{"compound": "CdSnTeO6", "space_group": "P312", "method": "PBEsol+D3(BJ)+U", "mean electronic dielectric constant ε∞": 4.167, "direction-averaged n(0)": 2.041, "optical birefringence (extraordinary minus ordinary)": -0.130}
{"compound": "AlGaSe4Sr", "space_group": "P4/nbm", "method": "PBEsol+D3", "conduction-band effective mass [mₑ]": 0.29}
{"compound": "CdGeP2 chalcopyrite", "method": "HSE06 hybrid DFT", "calculated Eg (direct) [eV]": 1.668, "observed": "band gap = 1.8 eV"}
{"compound": "Hf2Se6Ti", "space_group": "P-3m1", "method": "rVV10", "remark": "without LO-TO splitting", "highest phonon wavenumber at q = 0 (without LO–TO splitting) [cm^-1]": 255}
{"compound": "Co2NiPd", "space_group": "P4mm", "method": "AM05+SOC", "N(E) within ~0.2 eV of EF [states/eV per atom]": 1.067, "largest single-site spin moment (m_max) [Bohr magnetons]": 1.739, "maximum absolute m_orb over all atomic sites [Bohr magnetons]": 0.079}
{"compound": "Fe2CoIr6", "space_group": "P-31m", "system": "+4.5% biaxial strain in the (0001) plane", "method": "DFT-LDA", "N(E) within ~0.2 eV of EF [states/eV per atom]": 1.166, "near-EF spin polarization [%]": -10.32, "largest single-site spin moment (m_max) [Bohr magnetons]": 2.359, "E_strained − E_unstrained [meV/atom]": 103.8, "average in-plane stress (tensile positive) [GPa]": 25.68}
{"compound": "Be4Zn4S7Se", "space_group": "P3m1", "method": "DD-RSH-CAM", "calculated Eg (direct) [eV]": 4.769}
{"compound": "In2NNi6", "space_group": "Fm-3m", "method": "DFT (PBEsol)", "remark": "without LO-TO splitting", "highest phonon wavenumber at q = 0 (without LO–TO splitting) [cm^-1]": 567}
{"compound": "Cl6Cs2IrRb", "space_group": "Fm-3m", "method": "DFT (PBEsol)", "remark": "doubtful: two programs disagree under PBEsol", "hole effective mass mh* harmonically averaged over directions [mₑ]": 3.163}
{"compound": "W2N", "space_group": "P63/mmc", "method": "HSE12s+SOC", "cell volume per atom [Å³ per atom]": 11.9}
{"compound": "AgCuSn", "space_group": "R-3m", "method": "PET-MAD-S 1.6 (machine-learned potential)", "C44 [GPa]": 10.89, "isotropic Poisson ratio (VRH)": 0.373, "aggregate compressional wave velocity VP [km s⁻¹]": 3.602, "polycrystalline shear wave velocity [km s⁻¹]": 1.622, "Debye temperature ΘD from the average sound velocity [K]": 203.3}
{"compound": "BaPt", "space_group": "P63/mmc", "method": "MACE-MPA-0 (machine-learned potential)", "cell volume per atom [Å³ per atom]": 31.9, "observed": "volume = 30.01 Å³/atom (293 K, diffraction)"}
{"compound": "BaNb2O6", "space_group": "C2/m", "system": "-1.6% uniaxial strain parallel to [001]", "method": "evGW0@PBEsol", "calculated Eg (direct) [eV]": 5.921, "observed": "unstrained BaNb2O6 (C2221): band gap = 3.84 eV (powder, diffuse reflectance)"}
{"compound": "Ag2MgSe4Sn", "space_group": "I-42m", "method": "HSEsol", "lowest zone-centre optic mode frequency (negative when imaginary) [cm^-1]": 37.87}
{"compound": "GeTiO4", "space_group": "Cc", "method": "WC", "calculated VBM–CBM gap [eV]": 4.19}
{"compound": "CuZn2Zr3", "space_group": "P4mm", "method": "DFT-LDA", "remark": "doubtful: it relaxed to a cell whose proportions differ from the given one's by over 8%", "cell volume per atom [Å³ per atom]": 16.8}
{"compound": "HgS5Zn4", "space_group": "I-4", "method": "DFT (PBEsol)", "Debye temperature ΘD from the average sound velocity [K]": 296.9}
{"compound": "As2Ga3InN2", "space_group": "R3m", "method": "HSE06 hybrid DFT", "ΔHf [eV atom⁻¹]": 0.06}
{"compound": "AlCuNbW", "space_group": "Pmm2", "method": "r2SCAN meta-GGA", "N(E) within ~0.2 eV of EF [states/eV per atom]": 0.614, "mean Fermi speed [10⁵ m/s]": 3.315, "ħω_p (directional average) [eV]": 4.080, "mean ρ0 × λ over crystal directions [10⁻¹⁶ Ω m²]": 12.90}
{"compound": "NTiZnZr", "space_group": "P2/m", "method": "PET-OMat-S (machine-learned potential)", "cell volume per atom [Å³ per atom]": 14.9}
{"compound": "CdGaSSb", "space_group": "R3m", "system": "(11-20) plane strained biaxially by -0.8%", "method": "MS-PBEl", "E_strained − E_unstrained [meV/atom]": 1.286, "average in-plane stress (tensile positive) [GPa]": -0.851}
{"compound": "Au2AgIn2Sn", "space_group": "P-4m2", "system": "-2.25% biaxial strain in the (001) plane", "method": "r2SCAN meta-GGA", "remark": "without LO-TO splitting", "highest phonon wavenumber at q = 0 (without LO–TO splitting) [cm^-1]": 154}
{"compound": "AsBSi2", "space_group": "I-42d", "method": "PBEsol+D3", "remark": "without LO-TO splitting", "highest phonon wavenumber at q = 0 (without LO–TO splitting) [cm^-1]": 763}
{"compound": "F5KTi", "space_group": "Immm", "method": "r2SCAN+D3(BJ)-ATM", "mean electronic dielectric constant ε∞": 2.034, "direction-averaged n(0)": 1.426}